Computed values

C6H6In2Cl2Se4 (P-1, no. 2), at 1 GPa by HSE06+D3 => cell volume per atom 17.1 Å³/atom
TaPd3Si5 (Imm2) by r2SCAN => cell volume per atom 16.6 Å³/atom
SnAsS3 (C2/m) by r2SCAN+rVV10 => cell volume per atom 24.4 Å³/atom
sodium lithium zinc telluride (NaLiZnTe2) (P3m1, no. 156) by HSE06 => cell volume per atom 26.5 Å³/atom
Si2N2O (Cmc2_1, no. 36) by SevenNet-l3i5+D3(BJ) (machine-learned potential) => cell volume per atom 11.9 Å³/atom; vs measured: volume = 11.76 Å³/atom (diffraction)
K3TaSeTe3 (R3m, no. 160), -1% uniaxial strain along [0001] by MACE-MPA-0 (machine-learned potential) => cell volume per atom 39.5 Å³/atom
cobalt nickel zinc oxide (CoNiZnO4) (Imma, no. 74) by PBEsol => cell volume per atom 9.5 Å³/atom
Cs2SnCl2At2 (I4/mmm, no. 139), at 0.5 GPa by r2SCAN => cell volume per atom 42.8 Å³/atom
Ti-Pt-Al compound TiPt2Al4 (R-3m, no. 166), -1.5% biaxial strain in the (11-20) plane by r2SCAN => cell volume per atom 15.5 Å³/atom
Zr2Ta3Cr (R-3m) by r2SCAN => cell volume per atom 18.9 Å³/atom
β-PbO (Pbcm) by optB88-vdW => cell volume per atom 19.9 Å³/atom; vs measured: volume = 19.30 Å³/atom (diffraction)
Pd-Ag-Sn compound PdAg2Sn4 (C2/m, no. 12) by r2SCAN+rVV10 => cell volume per atom 22.0 Å³/atom